{"formula": "half-Heusler TiNiSi", "xc": "PET-OMat-S (machine-learned potential)", "bulk modulus B_0 [GPa]": 139}
{"formula": "tetragonal In₄P₃As", "sg": "P4̄m2", "xc": "PBEsol", "bulk modulus B_0 [GPa]": 64}
{"formula": "Pd2CuAu", "sg": "P3m1", "xc": "PET-OMat-S (machine-learned potential)", "bulk modulus B_0 [GPa]": 151}
{"formula": "c-BN", "case": "under biaxial strain of +0.5% in the (001) plane", "experiment": "unstrained BN (zinc blende, F-43m): bulk modulus = 400 GPa (Brillouin scattering)", "xc": "PBEsol", "bulk modulus B_0 [GPa]": 375}
{"formula": "cubic Li₂ZnGe", "sg": "F4̄3m", "xc": "PET-OMat-S (machine-learned potential)", "bulk modulus B_0 [GPa]": 50}
{"formula": "tetragonal Al₃Ag", "sg": "P4/mmm", "case": "same cell size and shape as Ru₃Ag", "xc": "PBEsol", "bulk modulus B_0 [GPa]": 169}
{"formula": "rhombohedral TiTaVC₂", "sg": "R3m", "xc": "PET-OMAD-S (machine-learned potential)", "bulk modulus B_0 [GPa]": 207}
{"formula": "rocksalt SnSb", "sg": "Fm3̄m", "xc": "PBEsol", "bulk modulus B_0 [GPa]": 59}
{"formula": "cubic BSb", "sg": "F4̄3m", "xc": "PET-OMAD-S (machine-learned potential)", "bulk modulus B_0 [GPa]": 99}
{"formula": "K4IF3", "sg": "Pm-3m", "xc": "PBE", "bulk modulus B_0 [GPa]": 17}
{"formula": "trigonal Ca₃Cd₂Hg", "sg": "P3̄m1", "xc": "PBEsol", "bulk modulus B_0 [GPa]": 38}
{"formula": "cubic Sr₃CaF₈", "sg": "Pm3̄m", "xc": "PET-OMAD-S (machine-learned potential)", "bulk modulus B_0 [GPa]": 74}
{"formula": "cubic Rb₂S", "case": "under uniaxial strain of +2.25% in the [001] direction", "xc": "PBEsol", "bulk modulus B_0 [GPa]": 17}
{"formula": "trigonal LiNbO₃", "experiment": "bulk modulus = 117.38 GPa (trigonal, single crystal, 298 K, Hill average of single-crystal constants, adiabatic, ultrasonic pulse)", "xc": "PET-OMAD-S (machine-learned potential)", "bulk modulus B_0 [GPa]": 110}
{"formula": "4H diamond (C)", "sg": "P63/mmc", "experiment": "C (diamond, Fd-3m): bulk modulus = 445 GPa (single crystal)", "xc": "PBEsol", "bulk modulus B_0 [GPa]": 452}
{"formula": "trigonal CdZnSSe", "sg": "P3m1", "xc": "PET-OMAD-S (machine-learned potential)", "bulk modulus B_0 [GPa]": 59}
{"formula": "tetragonal Li₄SeS", "sg": "P4/mmm", "xc": "PBEsol", "bulk modulus B_0 [GPa]": 39}
{"formula": "matlockite-type BaFCl", "sg": "P4/nmm", "case": "at 6 gigapascals", "experiment": "BaFCl (P4/nmm) at ambient pressure: bulk modulus = 62 GPa", "xc": "PBEsol", "bulk modulus B_0 [GPa]": 76}
{"formula": "cubic MoSTe", "sg": "F4̄3m", "xc": "PBEsol", "bulk modulus B_0 [GPa]": 62}
{"formula": "rhombohedral InAlN₂", "sg": "R3m", "case": "under biaxial strain of +0.5% in the (0001) plane", "xc": "PBEsol", "bulk modulus B_0 [GPa]": 158}
{"formula": "zincblende ZnSe", "sg": "F4̄3m", "experiment": "bulk modulus = 62 GPa (zincblende, ultrasonic)", "xc": "PBEsol", "bulk modulus B_0 [GPa]": 65}
{"formula": "tetragonal Mo₂Al₃", "sg": "I4/mmm", "xc": "PBEsol", "bulk modulus B_0 [GPa]": 151}
{"formula": "tetragonal VWC", "sg": "I4̄m2", "xc": "PET-MAD-S 1.6 (machine-learned potential)", "bulk modulus B_0 [GPa]": 252}
{"formula": "Ru2AlSi", "sg": "P4/mmm", "xc": "PBEsol", "bulk modulus B_0 [GPa]": 256}
{"formula": "B2 TiOs", "sg": "Pm3̄m", "xc": "PBEsol", "bulk modulus B_0 [GPa]": 267}
{"formula": "tetragonal Ni₂B", "sg": "I4/mcm", "experiment": "bulk modulus = 236.8 GPa (powder, high-pressure X-ray diffraction)", "xc": "PET-OMAD-S (machine-learned potential)", "bulk modulus B_0 [GPa]": 265}
{"formula": "trigonal HgAs₂O₆", "sg": "P3̄1m", "xc": "PET-OMAD-S (machine-learned potential)", "bulk modulus B_0 [GPa]": 132}
{"formula": "B2 RuAl", "sg": "Pm-3m", "case": "at 12 GPa", "experiment": "RuAl (Pm-3m) at ambient pressure: bulk modulus = 208 GPa", "xc": "LDA", "bulk modulus B_0 [GPa]": 286}
{"formula": "MoPt2-type VPt₂", "xc": "PET-OMAD-S (machine-learned potential)", "bulk modulus B_0 [GPa]": 261}
{"formula": "Si3C5", "sg": "P-43m", "xc": "PET-OMAD-S (machine-learned potential)", "bulk modulus B_0 [GPa]": 232}
{"formula": "tetragonal TiTaCN", "sg": "P4/mmm", "xc": "PBEsol", "bulk modulus B_0 [GPa]": 321}
{"formula": "hexagonal TaW₂N₃", "sg": "P6̄m2", "xc": "PBEsol", "bulk modulus B_0 [GPa]": 390}